Calculated properties

AgCuF3 (Pnma) by GGA-PBEsol => shear modulus (Hill average) 21.59 GPa, Young's modulus (Hill average) 60.43 GPa, Poisson's ratio (Hill average) 0.400, longitudinal speed of sound in a polycrystal 4.533 km/s, transverse speed of sound in a polycrystal 1.853 km/s, elastic Debye temperature 272.3 K
V6Mo2Mn (C2/m), (010) surface, 6.4 Å film by r²SCAN => surface energy 2.9 J/m2
RuAgBi2O6 (R3) by HSE => calculated widest gap near the Fermi level 1.486 eV, calculated gap between filled and empty levels 1.486 eV, largest spin moment on one atom 1.745 μB
AcZnPO (P4/nmm), (100) surface, 18.3 Å film by HISS => electron affinity 2.3 eV
TiRu2Ni3Al4 (P4mm) by SevenNet-l3i5 (machine-learned potential) => shear modulus (Hill average) 61.46 GPa, Young's modulus (Hill average) 167.1 GPa, elastic constant C11 257.5 GPa, elastic constant C12 180.1 GPa, elastic constant C13 154.9 GPa, elastic constant C33 285.6 GPa
InBr (Cmcm), Pb substituting for In, 1 in 12 by DFT-LDA => calculated widest gap near the Fermi level 0.456 eV, calculated gap between filled and empty levels 0.000 eV [experiment: undoped InBr (Cmcm): band gap = 2.13 eV (single crystal, 2 K, wavelength-modulated absorption)]
Y5C (R-3m), phosphorus substituting for carbon (PC), 1 in 4 by HSE => substitution energy -1.8 eV
GeO2 (Pna21), neutral interstitial oxygen (O_{i}), 24-atom cell by HSE => calculated widest gap near the Fermi level 4.647 eV, calculated gap between filled and empty levels 4.647 eV [experiment: undoped GeO2 (rutile, P42/mnm): band gap = 4.68 eV]
Ba2SrS3 (P-3m1), calcium substituting for barium (CaBa), 1 in 18 by PET-OMAD-S+D3(BJ) (machine-learned potential) => substitution energy 0.1 eV
Ti5NbAl6 (Immm), (001) surface, 17.8 Å film by HSE (remark: doubtful: it includes the strain energy of another functional's geometry) => surface energy 1.8 J/m2
Be2SnPbPAs3 (P1) by r²SCAN => formation energy -0.2 eV/atom
LiTbSe2 (R-3m), (10-10) surface, 3.5 Å film by GGA-PBEsol => calculated band gap 0.0 eV